Within r2SCAN+rVV10, VBSeS3 (P-1) is found to have a magnetic moment per atom of 0.0 Bohr magnetons per atom.
Within r2SCAN, the ordered Rb0.5Li0.5NO3(110) surface (P-4m2) (remark: perhaps lowered by a distortion) is found to have an E_surf of 0.1 J m⁻².
ScCoCu2O5 (P2_1) was studied in r2SCAN+U, where its volume per atom equals 11 Å³ per atom.
AgGaSnO2 (P1) (no spin) was studied in r2SCAN+rVV10, where its mass per unit volume equals 7.65 g/cm3, its atomisation energy per atom equals 4.37 eV atom⁻¹ and its N(EF) equals 0.09 per eV per atom.
TaTiTbN4 (Pnma) was studied in r2SCAN, where its volume per atom equals 12 Å³ per atom.
Within r2SCAN, Sn2IrRu3Fe2 (Pn-3m) is found to have a magnetic moment per atom of 1.1 Bohr magnetons per atom.
Within r2SCAN, GaFeGe2 (P-3m1) is found to have a mass per unit volume of 6.03 g/cm3, a decomposition energy ΔEd (compound minus competing phases) of 97 meV atom⁻¹, an atomisation energy per atom of 3.78 eV atom⁻¹ and a N(EF) of 0.22 per eV per atom.
the Al10Co3Fe7(10-1) surface (P2/m) was studied in PBEsol, where its E_surf equals 2.5 J m⁻².
GeWO5 (P2_1/c) was studied in r2SCAN+rVV10, where its mass per unit volume equals 7.72 g/cm3, its decomposition energy ΔEd (compound minus competing phases) equals 59 meV atom⁻¹ and its atomisation energy per atom equals 5.90 eV atom⁻¹.
AlGdO2 (P2_1/c) was studied in r2SCAN, where its volume per atom equals 13 Å³ per atom.
In the lab, FeSi2 (P4/mmm) shows a volume of 12.88 Å³/atom (diffraction). FeSi2 (Pmmn) was studied in r2SCAN, where its volume per atom equals 12 Å³ per atom.
Experiment gives ZrO2 (monoclinic, P21/c) a mean surface energy of 1.9 J/m² (surface enthalpy, derived from calorimetric data). Within r2SCAN, the cubic ZrO2(111) surface is found to have an E_surf of 1.1 J m⁻².
Within r2SCAN+rVV10, Zr2O6C (P2_1/c) is found to have a mass per unit volume of 4.57 g/cm3, a decomposition energy ΔEd (compound minus competing phases) of 141 meV atom⁻¹ and an atomisation energy per atom of 6.94 eV atom⁻¹.
GaPd2Co2As (Amm2) was studied in r2SCAN, where its site magnetic moment (max.) equals 1.69 μ_B, its saturation magnetic polarisation Js equals 0.00 T, its abs(P(EF)) equals 0.00 % and its energetic preference for ferromagnetism over the lowest-lying alternative ordering equals -38 meV per magnetic atom.
Within r2SCAN, Zr4Y2O11 (C2/m) is found to have a volume per atom of 12 Å³ per atom.
In the lab, Mn2PrSi2 (I4/mmm) shows a volume of 17.05 Å³/atom (diffraction). Mn2PrSi2 (I4/mmm) was studied in r2SCAN, where its volume per atom equals 18 Å³ per atom.